Computed values

Q: What does r2SCAN give for Nb2CAs MAX phase?
A: The density is 7.88 g/cm³, the decomposition energy (negative if stable) is -6 meV/atom, the crystal binding energy relative to isolated atoms is 6.59 eV per atom and the total DOS at the Fermi energy is 0.33 per eV per atom.
Measurements on it find a density of 8.05 g/cm³.

Task: estimate the r2SCAN result for Fe4TbB (P6/mmm, #191).
Answer: modulus of rigidity (G) 88 GPa and Young's modulus 222 GPa

Q: What does r2SCAN give for PtBaSi2 (Pmmn, #59)?
A: The modulus of rigidity (G) is 31 GPa and the Young's modulus is 81 GPa.

Q: What does r2SCAN give for a neutral Ga monovacancy in ordered Ga0.5Al0.5P (P-4m2, #115)?
A: The change in net magnetic moment per vacancy is 3 Bohr magnetons.

Q: What does r2SCAN give for CrW (Cmmm, #65)?
A: The bulk modulus K is 218 GPa.

Task: estimate the DD-RSH-CAM result for Mg2CdSe3 (Cc).
Answer: calculated Eg (DD-RSH-CAM) 3.61 eV

Task: estimate the r2SCAN result for alpha-ZrSi (Pnma, #62).
Answer: total magnetic moment per atom 0.0 Bohr magnetons per atom

Task: estimate the r2SCAN+D4 result for Ge2Sb2S5 (P-3m1).
Answer: density 4.37 g/cm³, decomposition energy (negative if stable) 143 meV/atom and total DOS at the Fermi energy 0.09 per eV per atom

Task: estimate the r2SCAN+rVV10 result for GaNbZr (P63/mmc, #194).
Answer: density 7.74 g/cm³, decomposition energy (negative if stable) 57 meV/atom, crystal binding energy relative to isolated atoms 5.72 eV per atom and total DOS at the Fermi energy 0.42 per eV per atom

Q: What does r2SCAN give for Ga15SbTe8Se32 (I-4)?
A: The volume is 27 Å³ per atom.

Task: estimate the r2SCAN result for Re2TaTi(331) (Fm-3m, #225).
Answer: WF 4.4 eV

Q: What does the study of a defect (r2SCAN+rVV10, against HSE06's band edges) give for Li substituting for Sb in ordered Sb2Se2.625S0.375 (P-1, #2)?
A: The ΔEf of the defect at midgap under optimal growth conditions for its formation is 0.20 eV.

Q: What does r2SCAN+rVV10 give for V3Ra5O12F (P63/m, #176)?
A: The density is 6.32 g/cm³, the decomposition energy (negative if stable) is 16 meV/atom and the crystal binding energy relative to isolated atoms is 5.96 eV per atom.

Task: estimate the HSE06+D3 result for SnS (Pnma, #62).
Answer: calculated electronic band gap 0.9 eV
Experiment gives it a band gap of 1.1 eV.

Q: What does r2SCAN give for Cu4Sc3Ge4(121) (Immm, #71)?
A: The WF is 4.3 eV.

Task: estimate the r2SCAN+rVV10 result for ordered Cd0.5Zn0.5Se (I-42d, #122).
Answer: modulus of rigidity (G) 21 GPa and Young's modulus 56 GPa

Task: estimate the r2SCAN result for ordered Hf0.25Zr0.75(21-30) (P6/mmm, #191).
Answer: surface energy 2.0 J m⁻²

Task: estimate the r2SCAN result for the (111) surface of V2FeGe (P42/mmc).
Answer: surface energy 2.3 J m⁻²

Q: What does r2SCAN+rVV10 give for CuCsS4 (P212121, #19)?
A: The volume is 25 Å³ per atom.
Measurements on it find a volume of 25.62 Å³/atom (diffraction).

Q: What does QSGW give for CuAlTe2 (I-42d)?
A: The calculated electronic band gap is 2.8 eV.
As measured, it has a band gap of 2.18 eV (single crystal, 80 K, absorption edge from transmission and reflection).

Q: What does r2SCAN+U give for MnSeO3 (P21/c, #14)?
A: The ΔEf is -1.5 eV per atom.
In experiments on MnSeO3 (amorphous), the formation enthalpy is -165.9 kcal/mol, or -1.439 eV/atom (298 K, solution calorimetry).

Task: estimate the r2SCAN+rVV10 result for HfNiBr6 (P-31c, #163).
Answer: bulk modulus K 18 GPa

Q: What does RPBE give for MoTa7(041) (Cmmm, #65) (remark: on (041), with the saddle 0.09 eV below the gas)?
A: The dissociative adsorption barrier of gas-phase H2O (RPBE) is 0.00 eV.

Task: estimate the r2SCAN result for Lu2Ba3O6 (Cmce, #64).
Answer: volume 18 Å³ per atom